{"formula": "HfVS4", "sg": "P-6m2, #187", "case": "AFM stacking of FM (0001) layers", "xc": "PBE+D3(BJ)", "cell length a [angstrom]": 3.341, "lattice constant c [angstrom]": 11.76, "density ρ [g/cm3]": 5.225, "mean NN distance [angstrom]": 2.456}
{"formula": "ordered In4Ge0.5Si0.5O8", "sg": "P-1, #2", "xc": "DFT-PBEsol", "electron effective mass m* [m0]": 0.22}
{"formula": "In2AlN3", "sg": "P3m1", "case": "-1% biaxial strain in the (10-10) plane", "xc": "WC", "calculated bandgap energy [eV]": 0.3}
{"formula": "Si2N2O", "sg": "Cmc21", "case": "+2% biaxial strain in the (001) plane", "xc": "HSE06@PBE", "calculated bandgap energy [eV]": 6.2}
{"formula": "MgZn2O3", "sg": "P3m1, #156", "case": "+1.5% (0001) biaxial strain", "xc": "HSE06@PBE", "calculated bandgap energy [eV]": 3.0, "experiment": "MgZn2O3 (alloy, P63mc): band gap 3.99 eV (film, optical transmission)"}
{"formula": "CsKNiF6", "sg": "F-43m, #216", "case": "same cell size and shape as CsRbNiF6", "xc": "DFT-PBE", "calculated bandgap energy [eV]": 1.8}
{"formula": "TaW2CN2", "sg": "P3m1, #156", "xc": "PET-OMat-S (machine-learned potential)", "enthalpy of formation [eV atom⁻¹]": -0.5}
{"formula": "LiLu4Co", "sg": "F-43m, #216", "xc": "DFT-PBE", "cell length a [angstrom]": 13.18}
{"formula": "SnCl4", "sg": "P2/c, #13", "xc": "GLLB-SC", "electron effective mass m* [m0]": 0.93}
{"formula": "ordered Hf0.5Zr0.5SSe", "case": "two-dimensional (2D) nanosheet, biaxial in-plane strain ε = +1%", "xc": "optB86b-vdW", "electron affinity (EA) [eV]": 5.3}
{"formula": "Zr3VS8", "sg": "P2/m, #10", "xc": "LDA (VWN)", "average DOS within approximately ±0.4 eV of the Fermi level [states/eV per atom]": 0.334, "spin polarization near the Fermi level [%]": 61.45, "max. atomic spin moment ms [μB]": 0.948}
{"formula": "ZrNb2", "sg": "I4/mmm, #139", "xc": "DFT-PBEsol", "density ρ [g/cm3]": 8.096, "mean NN distance [angstrom]": 2.833, "cell length a [angstrom]": 3.336, "lattice constant c [angstrom]": 10.21, "mean bond length between the Nb site and its 13 nearest neighbours [angstrom]": 3.046}